SrSi2 (P-3m1)
functional: the RPA on formation and cohesion (on PBEsol's orbitals)
formation energy by the RPA: -0.37 eV per atom
cohesive energy by the RPA: 3.77 eV per atom
observed: SrSi2 (I41/amd): formation enthalpy = -0.4177 eV/atom (298 K, Knudsen effusion mass spectrometry and weight loss)

MgSnO3 (R3c)
functional: r2SCAN
shear modulus: 99 GPa
Young's modulus: 250 GPa

AcTeF (No. 187)
functional: r2SCAN+rVV10
computed least direct gap: 1.42 eV

Hf2Os2CuAl2 (No. 107)
functional: r2SCAN
formation energy: -0.47 eV/atom